First-principles data

yttrium tritelluride (YTe3) (Cmcm, no. 63)
functional: r²SCAN+D3
lattice constant a: 4.265 Å
b-axis length: 25.720 Å
c-axis lattice parameter: 4.357 Å

MnNi (P4/mmm, no. 123)
functional: LDA
lattice constant a: 2.438 Å
c-axis lattice parameter: 3.534 Å
measured: a = 2.6, c = 3.55 Å (L1_0, small primitive tetragonal cell)

As2Na2OTi2 (I4/mmm, no. 139)
functional: vdW-DF-cx
lattice constant a: 4.034 Å
c-axis lattice parameter: 15.275 Å
measured: a = 4.07, c = 15.288 Å (anti-K2NiF4 type)

CsSe3YZn (Cmcm, no. 63)
functional: r²SCAN0
lattice constant a: 4.154 Å
b-axis length: 16.030 Å
c-axis lattice parameter: 10.979 Å
measured: a = 4.141, b = 15.815, c = 10.928 Å (153 K, diffraction, on the paper's own axes)

C15 PrPt2
functional: vdW-DF-cx
lattice constant a: 7.739 Å
measured: a = 7.709 Å

titanium trisulfide (TiS3) (P2_1/m, no. 11)
functional: HSE06+D3
lattice constant a: 4.865 Å
b-axis length: 3.353 Å
c-axis lattice parameter: 8.576 Å
∠(a, c): 97.28 degrees
measured: a = 4.948, b = 3.379, c = 8.748 Å (single crystal, single-crystal X-ray diffraction, on the paper's own axes)

Bi3CsSe5 (Pnma, no. 62)
functional: PBEsol
lattice constant a: 22.580 Å
b-axis length: 4.142 Å
c-axis lattice parameter: 12.355 Å
measured: a = 22.74, b = 4.171, c = 12.472 Å (293 K, diffraction, on the paper's own axes)

chalcopyrite zinc germanium arsenide
functional: rVV10
lattice constant a: 5.787 Å
c-axis lattice parameter: 11.447 Å
measured: a = 5.672, c = 11.153 Å (chalcopyrite, 298 K)

mullite-type Bi2Ga4O9
functional: HSE06+D3
lattice constant a: 7.881 Å
b-axis length: 8.246 Å
c-axis lattice parameter: 5.869 Å
measured: a = 7.46, b = 8.058, c = 5.747 Å (293 K, diffraction, on the paper's own axes)

fluorite-type cobalt disilicide (Fm-3m, no. 225)
functional: vdW-DF-cx
lattice constant a: 5.330 Å
measured: a = 5.376 Å (fluorite type)

CsCl-type HoRh
functional: B3LYP
lattice constant a: 3.428 Å
measured: a = 3.377 Å (diffraction)

alpha-strontium phosphate
functional: rVV10
lattice constant a: 5.434 Å
c-axis lattice parameter: 19.941 Å
measured: a = 5.389, c = 19.79 Å (rhombohedral, hexagonal axes)

XA-type CoFe2Si
functional: LAK
lattice constant a: 5.683 Å
measured: a = 5.64 Å (polycrystal, 295 K, powder X-ray diffraction)

luberoite (Pt5Se4)
functional: r²SCAN
lattice constant a: 6.616 Å
b-axis length: 4.650 Å
c-axis lattice parameter: 11.206 Å
∠(a, c): 101.53 degrees
measured: a = 6.577, b = 4.61, c = 11.122 Å (X-ray diffraction, on the paper's own axes)

BaNd2O5Zn (I4/mcm, no. 140)
functional: revPBE
lattice constant a: 6.868 Å
c-axis lattice parameter: 11.762 Å
measured: a = 6.763, c = 11.542 Å (300 K, neutron and synchrotron X-ray powder diffraction)

UB4 (P4/mbm)
functional: LAK
lattice constant a: 7.139 Å
c-axis lattice parameter: 4.037 Å
measured: a = 7.075, c = 3.979 Å (UB4 type, X-ray diffraction)